Calculated properties

crystal, space group, system, theory, remark, result, experiment
Mo₂C, "P-31m, no. 162", -, r²SCAN, -, shear modulus 154 GPa; Young's modulus 398 GPa, "Mo2C (Pbcn): shear modulus = 139 GPa (ultrasonic pulse-echo); Mo2C (phase not stated): Young's modulus = 533 GPa (ceramic, 298 K)"
NaBC₂O₆, "I-42d, no. 122", -, HSE, -, calculated least direct gap 6.87 eV; density 2.12 g/cm³; energy above competing phases 59 meV/atom, -
Mg₂LuLa, "Fm-3m, no. 225", -, r²SCAN, -, net magnetic moment 0.00 μB per atom, -
Ge₂Si₃Se₅, "Pnma, no. 62", -, r2SCAN+rVV10, -, formation energy -0.07 eV per atom, -
Ga₄Fe₄MnCd₃S₁₆, "P1, no. 1", -, r²SCAN, -, density 3.72 g/cm³; energy above competing phases 25 meV/atom; cohesive energy 3.72 eV/atom, -
Ga₃CoCr₅, "P4/nmm, no. 129", -, PBEsol+DMFT at 600 K with a fixed double counting, -, "magnetic ions' share of the states at the poorer edge of the gap by DMFT, taken as 0 if there is no gap or a wide band sets it 0.00 %", -
Mn₂YB₂, "I4/mmm, no. 139", -, r²SCAN, -, formation energy -0.38 eV per atom, -
Ti2TaMn3Ge3, Amm2, -, r²SCAN, -, calculated band gap 0.00 eV, -
LuNbO3, P1, -, r²SCAN, -, formation energy -3.29 eV per atom, -
SnInLiGe, "Imma, no. 74", -, "a learned potential, on a structure that the potential relaxed and DFT didn't", -, "volume by a learned potential, on a structure that it relaxed and DFT didn't 24.22 Å³ per atom; formation energy by a learned potential, on a structure that it relaxed and DFT didn't -0.106 eV per atom; energy above rivals by a learned potential, on a structure that it relaxed and DFT didn't 108 meV per atom", -
AgNi₄Zr (331), "F-43m, no. 216", spin polarization neglected, r²SCAN, -, surface energy 2.43 J/m², -
Ta₂Mg₂O₅, "P-1, no. 2", spin polarization neglected, r²SCAN, -, density 7.98 g/cm³; cohesive energy 6.48 eV/atom; states at Fermi level 0.094 per eV per atom, -
RbPO₃ (011), "P2₁2₁2₁, no. 19", -, r²SCAN, -, surface energy 0.27 J/m², -
Mo₂Zn₃N₄, "R3m, no. 160", spin polarization neglected, r²SCAN, -, volume 11.0 Å³ per atom, -
MnBiO₄, "I4₁/amd, no. 141", -, r²SCAN, -, largest atomic moment 1.43 μB; magnetisation 0.00 T; lead of parallel spins over the best other order -7 meV per magnetic atom, -
RhO₂, "P-3m1, no. 164", -, r2SCAN+rVV10, the magnetic order is undecided, largest atomic moment 0.21 μB; magnetisation 0.00 T; size of the spin polarisation at Fermi level 0.00 %; lead of parallel spins over the best other order -3.7 meV per magnetic atom, -